Computed values

[r²SCAN] rhombohedral Ca2NI (space group R-3m): volume = 22.8 Å³ per atom
[r²SCAN+U] Cr4B6O15 (space group P21): volume = 10.6 Å³ per atom
[rev-vdW-DF2] half-Heusler HfIrSb: volume = 20.9 Å³ per atom
[r²SCAN] tetragonal LiMnAlAs2 (lithium manganese aluminum arsenide) (space group P-4m2): volume = 21.2 Å³ per atom
[r²SCAN] tetragonal KPt2As2 (potassium platinum arsenide) (space group P4/nmm): volume = 20.2 Å³ per atom
[r²SCAN] Al2Si4O9F4 (space group C2): volume = 12.3 Å³ per atom
[HSE06] orthorhombic CsYBeSe3 (cesium yttrium beryllium selenide) (space group Cmcm): volume = 29.4 Å³ per atom
[PBE] L12 YPt3 (space group Pm-3m): volume = 17.5 Å³ per atom [lab value: volume 16.84 Å³/atom (diffraction)]
[r²SCAN] cubic CuTaF6 (copper tantalum fluoride) (space group Fm-3m): volume = 17.1 Å³ per atom
[r²SCAN] tetragonal Sr2FeTiO6 (strontium iron titanium oxide) (space group P4/mbm): volume = 11.6 Å³ per atom
[r²SCAN] TlIF6 (space group P1): volume = 18.1 Å³ per atom
[r²SCAN] monoclinic PTeO4F (space group Cc): volume = 14.9 Å³ per atom
[r²SCAN] triclinic LiMnF3 (lithium manganese fluoride) (space group P1): volume = 11.2 Å³ per atom
[r²SCAN] tetragonal Gd2SnGe2 (gadolinium tin germanide) (space group P4/mbm): volume = 23.7 Å³ per atom
[r²SCAN] orthorhombic Np3Rh4Ge4 (neptunium rhodium germanide) (space group Immm): volume = 18.4 Å³ per atom
[r²SCAN+rVV10] orthorhombic Ta2Nb2O5F10 (space group Imm2): volume = 14.2 Å³ per atom
[r²SCAN+U] monoclinic LiNiF4 (lithium nickel fluoride) (space group C2): volume = 10.4 Å³ per atom
[r²SCAN] tetragonal Fr2InBr5 (francium indium bromide) (space group P4/mmm): volume = 42.9 Å³ per atom
[r²SCAN] monoclinic Th7B2C3 (space group P2/m): volume = 21.9 Å³ per atom
[PBE] orthorhombic AuTe2I (space group Pmma): volume = 32.4 Å³ per atom [lab value: volume 30.24 Å³/atom (diffraction)]
[HSEsol] orthorhombic CsInSnCl6 (cesium indium tin chloride) (space group P2_12_12_1): volume = 30.4 Å³ per atom
[rev-vdW-DF2] defect chalcopyrite ZnGa2Se4 (space group I-4): volume = 24.2 Å³ per atom
[r²SCAN+D4] monoclinic GeH4 (space group P2_1/c): volume = 13.3 Å³ per atom
[r²SCAN] orthorhombic GdBiCr2O6 (gadolinium bismuth chromium oxide) (space group Pmc2_1): volume = 11.4 Å³ per atom
[PBE] cubic LaSn intermetallic (space group Pm-3m): volume = 31.3 Å³ per atom
[r²SCAN] Cs3LiSn4 (space group Cmc21): volume = 45.9 Å³ per atom
[r²SCAN] orthorhombic KLiZrF6 (potassium lithium zirconium fluoride) (space group Cmcm): volume = 14.8 Å³ per atom
[HSE06+D3] hexagonal CaAgBi intermetallic (space group P6_3mc): volume = 24.8 Å³ per atom
[PBE] rhombohedral LuY3O6 (lutetium yttrium oxide) (space group R-3): volume = 15.0 Å³ per atom
[r²SCAN+rVV10] NaCaSb (space group F-43m): volume = 32.9 Å³ per atom
[r²SCAN] orthorhombic FeB (iron boride) (space group Cmcm): volume = 8.1 Å³ per atom [lab value: FeB (Pnma): volume 8.23 Å³/atom (300 K, diffraction)]
[PBE] rhombohedral AlAsO3 (space group R-3): volume = 15.1 Å³ per atom